DFT-PBE gives antiperovskite GaMn$_{3}$C (alternating spin-up and spin-down (111) planes) an average volume per atom of 11 Å³ per atom. As measured, GaMn3C (Pm-3m) has a volume of 11.83 Å³/atom (diffraction). DFT-PBEsol predicts that trigonal ZnCdCaSb$_{2}$ (P3m1) has a length of lattice vector a of 4.522 Å, a cell parameter along the c axis of 7.436 Å, a crystallographic density D$_{x}$ of 5.818 g cm⁻³, an average nearest-neighbor distance ⟨d$_{NN}$⟩ of 2.850 Å, a d$_{min}$(Ca–first shell) of 3.172 Å and a longest center-to-vertex distance in the Ca coordination polyhedron of 3.195 Å. HSEsol gives Cd6SSe3Te2 (P3m1) a calculated smallest direct gap of 0.801 eV. DFT-PBEsol predicts that CuPt-ordered InGaP2 (R3m) has an elastic-constant Debye temperature T$_{D}$ of 348.2 K.